Computed values

Measurements on unstrained RuSi (P213) find a band gap of 0.26 eV (electrical transport).
Q: What does LDA give for FeSi-type RuSi in P2₁3 (+1.5% (001) biaxial strain, out-of-plane dimension fixed)?
A: The theoretical bandgap is 0.16 eV.